Simulation summary

When NbO (niobium monoxide) (Pm-3m, no. 221) (external pressure of 10 GPa) is calculated with DFT (r2SCAN), the volume is 12 Å³/atom. Measurements on NbO (Pm-3m) at ambient pressure find a volume of 12.44 Å³/atom (diffraction). When Heusler ZrRu2Sn (-0.5% (001) biaxial strain) is calculated with DFT (PBEsol), the volume is 16 Å³/atom. We ran PBEsol+D3(BJ) on Ba2SiGe (Amm2) and found that its volume is 30 Å³/atom. When NiNbP2 (P63/mmc, no. 194) is calculated with DFT (r2SCAN), the volume is 14 Å³/atom. Experimentally, NiNbP2 (Pnma) has a volume of 13.78 Å³/atom (diffraction).